| formula | symmetry | case | lab value | method | remark | result |
|---|---|---|---|---|---|---|
| LaGaGe | I4_1md, no. 109 | - | - | r2SCAN meta-GGA | - | ΔEf -0.85 eV atom⁻¹ |
| hexagonal iron monotelluride | - | +0.5% uniaxial deformation along [0001] | unstrained FeTe (NiAs type, P63/mmc): a = 3.81, c = 5.68 Å; unstrained FeTe (tetragonal, P4/nmm): density 6.8 g/cm³ (298 K) | GGA-PBEsol | - | cell parameter a 4.004 Å; unit cell dimension c 5.001 Å; density 8.774 g/cm3; average nearest-neighbor distance 2.564 Å; minimum first-shell distance around Te 2.628 Å; largest Te–ligand distance in the first coordination shell 2.628 Å |
| GaBN2 | P-4m2, no. 115 | - | - | r2SCAN meta-GGA | - | directional harmonic mean hole mass ⟨1/mh*⟩⁻¹ 0.535 m_e; shear modulus (VRH average) 182.7 GPa; Young's modulus (Voigt–Reuss–Hill average) 446.6 GPa; C11 535.1 GPa; C12 60.80 GPa |
| AgAu3O2 | R-3m, no. 166 | (0001)-plane biaxial strain: +0.75% | - | GGA-PBEsol | - | cell parameter a 6.041 Å; unit cell dimension c 9.859 Å; density 11.68 g/cm3; average nearest-neighbor distance 2.062 Å; minimum first-shell distance around Ag 2.263 Å; largest Ag–ligand distance in the first coordination shell 2.263 Å |
| Fe2PtNi2 | Cm, no. 8 | (001)-plane biaxial strain: -1.5% | - | GGA-PBEsol | - | net magnetic moment μ 1.37 μ_B/atom |
| hcp metallic rhodium | P6_3/mmc, no. 194 | +1.6% uniaxial deformation along [11-20] | - | PET-OMat-S (machine-learned potential) | - | frequency of the lowest Γ-point optical mode (negative values denote imaginary frequencies) 134.9 cm^-1 |
| Sn2Ge5Pb | P3m1, no. 156 | - | - | GFN1-xTB (tight binding) | - | mean atomic volume 28.1 Å3/atom |
| ZrRuPtSi2 | I-4m2, no. 119 | - | - | GGA-PBE | - | density of states within about 0.2 eV of the Fermi energy 0.385 states/eV per atom; shear modulus (VRH average) 92.75 GPa; Young's modulus (Voigt–Reuss–Hill average) 239.8 GPa; C11 310.0 GPa; C12 140.5 GPa; C13 123.8 GPa |
| HfZrTiSe6 | P3m1, no. 156 | - | - | r2SCAN meta-GGA | doubtful | density of states within about 0.2 eV of the Fermi energy 0.381 states/eV per atom |
| Ti2CN | P-6m2, no. 187 | - | - | r2SCAN meta-GGA | - | density of states within about 0.2 eV of the Fermi energy 0.356 states/eV per atom |
| HfRuCoNi | F-43m, no. 216 | - | - | GGA-PBEsol | - | mean atomic volume 13.7 Å3/atom |
| zirconium(IV) selenide | - | ultrathin sheet, same cell size and shape as PtSe2 | - | GGA-PBE | - | E_vac − E_VBM 5.61 eV |
| GaN | P63/mmc | - | GaN (wurtzite, P63mc): bulk modulus 187 GPa (high-pressure X-ray diffraction) | r2SCAN meta-GGA | - | bulk modulus K 165 GPa |
| Co2Ni2SiGe | Pm | +1.5% uniaxial strain along [001] | - | GGA-PBEsol | - | largest Co–ligand distance in the first coordination shell 2.796 Å; mean transverse strain ε_trans -0.504 % |
| MgLu2TiO6 | P4/mmm, no. 123 | - | - | GGA-PBEsol | doubtful | directional harmonic mean hole mass ⟨1/mh*⟩⁻¹ 1.221 m_e |
| orthorhombic tridymite (silicon(IV) oxide) | C222_1, no. 20 | -2.4% uniaxial deformation along [100] | unstrained SiO2 (P42/mnm): optical gap 8.75 eV (single crystal, 290 K, optical absorption threshold) | GLLB-SC | - | theoretical lowest direct band-gap energy E_dir 9.872 eV |
| LaPd2As2 | I4/mmm, no. 139 | - | - | GGA-PBE | - | mean atomic volume 19.9 Å3/atom |
| TiW5N6 | C2/m, no. 12 | - | - | GGA-PBE | - | density of states within about 0.4 eV of the Fermi energy 0.433 states/eV per atom |
| LiLaRu2O6 | P4/mmm, no. 123 | - | - | GGA-PBEsol | - | density of states within about 0.2 eV of the Fermi energy 0.684 states/eV per atom |
| InLi3O2 | R-3m, no. 166 | at 7.5 GPa | - | GGA-PBEsol | - | cell parameter a 5.853 Å; unit cell dimension c 8.095 Å; density 3.477 g/cm3; average nearest-neighbor distance 1.830 Å; ⟨d⟩ from the Li site to its 2 NNs 1.732 Å |
| B1 silver monochloride | - | (111)-plane biaxial strain: +1.6% | unstrained AgCl (Fm-3m): a = 5.55 Å; unstrained AgCl (cerargyrite, Fm-3m): density 5.6 g/cm³ | GGA-PBEsol | - | cell parameter a 5.454 Å; density 5.876 g/cm3; average nearest-neighbor distance 2.727 Å; minimum first-shell distance around Ag 2.727 Å; largest Ag–ligand distance in the first coordination shell 2.727 Å; out-of-plane strain ε⊥ for the (111) orientation -2.759 % |
| Nb3AlC2 | P6_3/mmc, no. 194 | - | - | MACE-MPA-0 (machine-learned potential) | - | mean atomic volume 13.7 Å3/atom |
| Zn4Ta2O9 | P-3c1, no. 165 | (0001)-plane biaxial strain: -1.5% | - | r2SCAN meta-GGA | - | directional harmonic mean hole mass ⟨1/mh*⟩⁻¹ 1.467 m_e; energy relative to the unstrained structure 5.442 meV atom⁻¹; mean in-plane stress (negative in compression) -5.266 GPa |
| ordered PtGe0.5Si0.5 | P2_1/m, no. 11 | same cell size and shape as Ni2GeSi | - | r2SCAN meta-GGA | - | density of states within about 0.2 eV of the Fermi energy 0.201 states/eV per atom |
| delta′-NbN | P63/mmc | started as NiAs type | - | GGA-PBEsol | - | density of states within about 0.2 eV of the Fermi energy 0.304 states/eV per atom; Fermi-surface average of vF 4.599 10⁵ m/s; energy relative to the rock-salt phase -16.98 meV atom⁻¹ |
| Ge3S2Se | P-3m1, no. 164 | - | - | PET-OMAD-S (machine-learned potential) | - | shear modulus (VRH average) 36.27 GPa; Young's modulus (Voigt–Reuss–Hill average) 92.55 GPa; C11 116.0 GPa; C12 36.66 GPa; C13 54.79 GPa; C33 94.98 GPa |
| ordered MgS0.5Se0.5 | P-4m2, no. 115 | (001)-plane biaxial strain: +1.2% | - | GGA-PBE | - | cell parameter a 4.182 Å; unit cell dimension c 5.736 Å; density 2.643 g/cm3; average nearest-neighbor distance 2.514 Å; minimum first-shell distance around Se 2.581 Å; largest Se–ligand distance in the first coordination shell 2.581 Å |
| aluminum orthotantalate | P-4m2, no. 115 | - | - | GGA-PBEsol | doubtful | electron band mass 0.79 m_e |
| InScO3 | R3c, no. 161 | - | - | GGA-PBEsol | - | theoretical bandgap 2.63 eV |
| perovskite MgGeO3 | Pnma | +1.5% uniaxial strain along [001] | - | PBE+D3 | - | electron band mass 0.35 m_e |
| Lu3NTe3 | P-62m | - | - | GGA-PBE | - | ΔEf -1.28 eV atom⁻¹ |
| HfTi2W3N6 | P3m1, no. 156 | (0001)-plane biaxial strain: +2% | - | GGA-PBE | - | density of states within about 0.4 eV of the Fermi energy 0.406 states/eV per atom |